DFT (PBE) predicts that monoclinic strontium zirconium ruthenium oxide (Sr2ZrRuO6) (C2/m) has a ρ of 5.814 g/cm3, a nearest-neighbor distance averaged over all atoms of 2.152 angstrom, a lattice constant a of 10.56 angstrom, a cell length b of 3.243 angstrom, a unit-cell edge length c of 7.733 angstrom and a β (conventional cell) of 90.37 °.

DFT (PBEsol) predicts that the (100) surface of tetragonal hafnium dioxide (8.9 Å film) has a calculated E_g of 3.3 eV. When bulk HfO2 (phase not stated) is measured, the band gap is 5.8 eV (approximate value).

PW91 gives TiVO4 (Pmc21) a near-Fermi-level density of states (DOS, window half-width ≈ 0.4 eV) of 0.234 states/eV per atom, a spin polarisation in the vicinity of the Fermi level of 67.49 % and a largest local magnetic moment (spin contribution) of 0.951 μ_B.

DFT (r2SCAN) gives a neutral vacancy on the Ag sublattice in monoclinic AgCu2Al3 intermetallic (P2/m) (36-atom cell) a near-Fermi-level density of states (DOS, window half-width ≈ 0.4 eV) of 0.304 states/eV per atom.

PW91 gives orthorhombic NiAl (nickel monoaluminide) (Pmmn) a calculated E_g of 0.0 eV. In experiments on NiAl (CsCl structure, Pm-3m), the band gap is 0 eV (metallic, no gap).

hybrid DFT (HSE06) gives the (11-20) surface of AlH3 (R-3c) (4.4 Å film) a calculated E_g^dir of 4.295 eV. Experiment gives bulk AlH3 (R-3c) an optical gap of 3.72 eV (powder, UV-vis diffuse reflectance absorption edge).

DFT-LDA predicts that a nanosheet of rhombohedral BiSbTe3 (R3m) (1 layer) has an EA of 4.6 eV.

DFT (PBEsol) predicts that Ge substituting for Si (9-fold site) in Pt2Si (P31m) (1 in 9) has a near-Fermi-level density of states (DOS, window half-width ≈ 0.4 eV) of 0.200 states/eV per atom.

MACE-MPA-0 (machine-learned potential) predicts that neutral antisite Zn on the Sc sublattice in rhombohedral scandium zinc indium oxide (ScZnInO4) (R3m) (28-atom cell, from the pure elements) has a formation enthalpy of 5.3 eV.

rVV10 gives neutral antisite W on the Se sublattice (next to 3 Mo) in hexagonal ordered W0.5Mo0.5Se2 (P-6m2) (24-atom cell) a mean outward relaxation of the nearest neighbours around the defect of -0.035 angstrom and a largest displacement of a host atom of 0.062 angstrom.

DFT (PBE) gives orthorhombic cobalt ruthenium silicide (CoRuSi4) (Pmmn) a formation energy of -0.4 eV/atom.

vdW-DF-cx gives the (100) surface of orthorhombic platinum palladium germanide (PtPdGe2) (Pmn21) (7.3 Å film) a near-Fermi-level density of states (DOS, window half-width ≈ 0.4 eV) of 0.461 states/eV per atom.

DFT (PBE) gives the (001) surface of monoclinic nickel cadmium antimonide (NiCdSb4) (P21/c) (6.6 Å film) a surface energy per unit area of 0.3 J/m².

DFT (r2SCAN) predicts that the (001) surface of orthorhombic hafnium tantalum germanide (HfTa2Ge6) (C222) (6.8 Å film) has a surface energy per unit area of 2.0 J/m².

PBE+D3(BJ) predicts that the (11-20) surface of MgSnN2 (R3m) (6.8 Å film) has a calculated E_g of 0.4 eV. In the lab, bulk MgSnN2 (alloy, Fm-3m) shows a band gap of 2.3 eV.

GFN1-xTB (tight binding) gives a nanosheet of MoS2 (molybdenum(IV) sulfide) a calculated E_g of 1.2 eV.

optB88-vdW gives W-site Ga in hexagonal NbWS2Te2 (P-6m2) (1 in 4) a near-Fermi-level density of states (DOS, window half-width ≈ 0.4 eV) of 0.458 states/eV per atom.

DFT (r2SCAN) predicts that hexagonal BaGa5 intermetallic (P6/mmm) has a ρ of 6.022 g/cm3, a nearest-neighbor distance averaged over all atoms of 2.839 angstrom, a lattice constant a of 4.564 angstrom, a unit-cell edge length c of 7.429 angstrom and a mean nearest-neighbour (NN) distance of gallium for a coordination number of 4 of 2.730 angstrom.

optB88-vdW predicts that vanadium-site Zr in rock-salt vanadium monocarbide (1 in 16) (remark: doubtful: it includes the strain energy of another functional's geometry) has a substitutional energy of 0.3 eV.

DFT (r2SCAN) predicts that cubic Ti2MnOs intermetallic (Fm-3m) (remark: doubtful) has a near-Fermi-level density of states (DOS, window half-width ≈ 0.4 eV) of 0.604 states/eV per atom, a spin polarisation in the vicinity of the Fermi level of -65.58 % and a largest local magnetic moment (spin contribution) of 1.760 μ_B.

MACE-MPA-0 (machine-learned potential) gives rhombohedral CuInPI (R3m) a mean atomic volume of 28 Å³ per atom.

DFT (PBE) gives a neutral vacancy on the Se sublattice in orthorhombic ordered Mg0.5Cd0.5S0.75Se0.25 (Cmmm) (under -1% of biaxial strain in the (010) plane ({001} on the underlying tetragonal axes), 32-atom cell) a calculated widest band gap in the vicinity of the Fermi level of 0.947 eV and a calculated energy gap between occupied and unoccupied states of 0.947 eV.

DFT (PBEsol) predicts that the (100) surface of tetragonal CoAuPb4 intermetallic (I422) (6.9 Å film) has a calculated E_g of 0.0 eV.

DFT-LDA predicts that a neutral Se vacancy in a sheet of Sb2Se2Te (35-atom cell, from the pure elements) (remark: doubtful: it includes the strain energy of another functional's geometry) has a formation enthalpy of 1.5 eV.

DFT (PBEsol) predicts that the (11-20) surface of trigonal PdPtSbBi (P3m1) (4.2 Å film) has a surface energy per unit area of 0.6 J/m².

PBE+D3(BJ) predicts that Se-site Sb (site 2 of 4) in trigonal ordered In0.75Ga0.25Se (P3m1) (1 in 16) has a lattice constant a of 3.980 angstrom, a unit-cell edge length c of 16.66 angstrom, an average distance from the impurity site to the 3 nearest atoms of 2.797 angstrom and a volumetric strain based on volume per atom of 0.738 %.

PET-MAD-S 1.6 (machine-learned potential) gives the (111) surface of NaTl-type LiCd (3.9 Å film) a surface energy per unit area of 0.6 J/m².

hybrid DFT (HSE06) gives orthorhombic ordered Hf0.5Ti0.5O2 (Pmc21) a calculated widest band gap in the vicinity of the Fermi level of 4.306 eV and a calculated energy gap between occupied and unoccupied states of 4.306 eV. In experiments on Hf0.5Ti0.5O2 (orthorhombic, Pbcn), the optical gap is 3.42 eV (film, annealed, indirect allowed transition, XPS Hf:Ti 0.38:0.62, optical absorption).

DFT (PBEsol) gives the (100) surface of orthorhombic gallium aluminum nitride (GaAl2N3) (Cmc21) (14.1 Å film) a surface energy per unit area of 2.4 J/m².

WC gives Ga-site Al (site 2 of 2) in trigonal yttrium gallium nitride (YGa2N3) (P3m1) (1 in 8) (remark: doubtful: it includes the strain energy of another functional's geometry) a substitutional energy of -1.7 eV.

DFT (PBE) predicts that Cd-site Ag in trigonal cadmium aluminum hafnium oxide (CdAl2HfO6) (P-3m1) (1 in 4) has a substitutional energy of 2.9 eV.

DFT (PBE) gives the (10-10) surface of wurtzite gallium(III) phosphide (P63mc) (10.1 Å film) an ionization energy of 5.3 eV. Experimentally, GaP (F-43m) has an ionisation energy of 5.86 eV.